How well do first-principles methods describe Ba3BiO3Cl3 (Pnma)?

Volume. Measurements give 25.55 Å³/atom (diffraction). Calculations give 25.17 Å³/atom with r2SCAN+rVV10.